Computed values

formula  symmetry  system  theory  remark  result  measured
BaSrCaAs$_2$  No. 36  -  PET-OMAD-S (machine-learned potential)  -  compression modulus 31 GPa  -
W$_3$VC$_4$  No. 25  -  PBEsol+DMFT  -  max. long-lived d moment (PM state) 0.155 Bohr magnetons; maximum instantaneous local moment of a d shell 1.744 Bohr magnetons; QP mass enhancement 1.082  -
ordered MgSi$_{0.5}$Ge$_{0.5}$O$_3$  No. 146  -  DFT-PBEsol  -  static relative permittivity 10.1  -
Sn$_2$Ge$_3$Se$_6$  No. 5  -  DFT-PBEsol  -  lowest q = 0 optical phonon frequency ν$_{opt}$ (minus sign if imaginary) 40.73 cm⁻¹  -
SnNb2GaSb2  P-4m2  -  DFT-PBEsol  -  stiffness matrix element C33 264.9 GPa; stiffness matrix element C44 87.00 GPa; Poisson's ratio (Voigt–Reuss–Hill average) 0.222; longitudinal wave velocity of the polycrystalline aggregate 5.326 km/s; transverse acoustic velocity v$_T$ in polycrystalline form 3.183 km/s; elastic Debye temperature θ$_D$ 386.9 K  -
PbLaAgSeTe$_2$  No. 63  -  DFT-HSE06  -  heat of formation -1.01 eV/atom  -
GdCuMnGe$_2$  No. 119  -  DFT-HSE06  -  V/N 18.2 A^3/atom  -
SrMgPdGe$_2$  No. 119  +4.5% shear strain between [100] and [001]  DFT-PBEsol  without LO-TO splitting  highest Γ-point phonon frequency 286 cm⁻¹  -
Sr3CaTa2O9  P-3m1  -  DFT-PBEsol  -  highest Gamma-point phonon wavenumber of the calculated cell 863.9 cm⁻¹  -
Sc$_2$AsTe  No. 194  -3% biaxial strain in the (0001) plane, other dimensions held  TM  -  mean density of states in a window of roughly ±0.2 eV centred on E$_F$ 0.478 states/eV per atom; E(ε) − E(0) 25.75 meV atom⁻¹; ⟨σ$_∥$⟩ (tension positive) -6.252 GPa  -
AgZr$_6$Al  No. 123  -  WC  -  calculated band-gap energy 0.00 eV  -
InScAl6N8  P3m1  -  DFT-PBEsol  -  compression modulus 180 GPa  -
Ca3Mg2Cu2As4  P-3m1  -  DFT-r2SCAN  -  hole effective mass (harmonic mean over directions) 0.163 m_e  -
Zn$_2$GeO$_4$  No. 121  on the lattice of Zn2SiO4  AM05  -  calculated band-gap energy 2.27 eV  unstrained Zn2GeO4 (R-3): band gap 4.68 eV
ordered Mg$_{0.5}$Cd$_{0.5}$Se$_{0.75}$Te$_{0.25}$  No. 8  -  DFT-PBEsol  -  modulus of rigidity (Hill average) 31.79 GPa; E$_{Hill}$ 80.09 GPa; Poisson's ratio (Voigt–Reuss–Hill average) 0.260; longitudinal wave velocity of the polycrystalline aggregate 4.101 km/s; transverse acoustic velocity v$_T$ in polycrystalline form 2.337 km/s; elastic Debye temperature θ$_D$ 272.9 K  -
InAsS3Se  P1  -  DFT-r2SCAN  without LO-TO splitting  highest Γ-point phonon frequency 402 cm⁻¹  -
L12 Cu$_3$Pt  -  -  MS2  -  heat of formation -0.13 eV/atom  formation enthalpy -43.19 kJ/mol (powder, direct synthesis calorimetry)
La$_4$O$_4$TeS  No. 65  -  LDA (VWN)  -  hole effective mass (harmonic mean over directions) 0.667 m_e  -
RuAl$_2$  No. 139  -0.75% uniaxial strain along [110]  HSEsol  -  E(ε) − E(0) 0.943 meV atom⁻¹; uniaxial stress (tension positive) -2.616 GPa  -
In3Ga5P2As6  R3m  +1.2% shear strain between [1-100] and [0001]  DFT-r2SCAN  -  E(ε) − E(0) 0.370 meV atom⁻¹; shear stress 0.407 GPa  -
SrSnN2  I-42d  -  SOGGA  doubtful  ⟨ε$_∞$⟩ 6.654; long-wavelength index of refraction (isotropic average) 2.579  -
SnSe2  R-3m  at 1.5 GPa  vdW-DF3-opt1  -  lowest q = 0 optical phonon frequency ν$_{opt}$ (minus sign if imaginary) 102.2 cm⁻¹  -
YPtNi  No. 74  -  LDA (VWN)  -  calculated band-gap energy 0.00 eV  -
InB$_3$P$_2$Sb$_2$  No. 115  -  PET-OMat-S (machine-learned potential)  -  V/N 18.3 A^3/atom  -
BaPbTe$_2$  No. 166  -  GLLB-SC  -  CBM effective mass 0.25 m_e  -
NaBTiO$_4$  No. 82  -  DFT-PBEsol  doubtful  CBM effective mass 4.71 m_e  -
CrSbF6  R-3  -  DFT-HSE06  without LO-TO splitting  highest Γ-point phonon frequency 596 cm⁻¹  -
MgSe  P42/mnm  +0.8% biaxial strain in the (100) plane  GAM  -  E(ε) − E(0) 0.619 meV atom⁻¹; ⟨σ$_∥$⟩ (tension positive) 0.462 GPa  -
PdNiSn$_4$  No. 123  -  DFT-r2SCAN  -  density ρ 8.256 g/cm^3; avg. NN distance r$_{NN}$ 2.733 angstrom; a-axis length 4.479 angstrom; lattice parameter c 6.415 angstrom; mean distance d$_{avg}$ of the 8 nearest atoms from the Ni site 2.721 angstrom  -
AgCdBi  No. 12  -  DFT-HSE06  -  lowest q = 0 optical phonon frequency ν$_{opt}$ (minus sign if imaginary) 28.12 cm⁻¹  -
Hf3ZrCN3  Pm-3m  +1.6% biaxial strain in the (110) plane  DFT-PBEsol  -  lowest q = 0 optical phonon frequency ν$_{opt}$ (minus sign if imaginary) 144.2 cm⁻¹  -
Cs$_2$BaH$_4$  No. 139  -  PET-MAD-S 1.6+D3(BJ) (machine-learned potential)  -  modulus of rigidity (Hill average) 8.50 GPa; E$_{Hill}$ 20.94 GPa; stiffness matrix element C11 34.22 GPa; stiffness matrix element C12 1.24 GPa; stiffness matrix element C13 4.55 GPa; stiffness matrix element C33 27.89 GPa  -